Simulation summary

PBE gives orthorhombic ordered Ge$_{0.5}$Si$_2$Sn$_{0.5}$C$_2$ (space group Imm2, orthorhombic) (-2% isotropic strain within the (001) plane) a cell volume per atom of 13 A^3/atom. Experimentally, CuO (C2/c) has a volume of 10.13 Å³/atom (diffraction). PBEsol gives cubic copper(II) oxide (space group Fm-3m, cubic) a cell volume per atom of 9 A^3/atom. rigid-ion Morse (force field) predicts that cubic ordered Mg$_{0.75}$Zn$_{0.25}$O (space group Pm-3m, cubic) (-3% uniaxial strain parallel to [111]) has a cell volume per atom of 9 A^3/atom. PBEsol gives tetragonal ordered Hf$_{0.25}$Zr$_{0.75}$S$_2$ (space group I-42m, tetragonal) a cell volume per atom of 20 A^3/atom.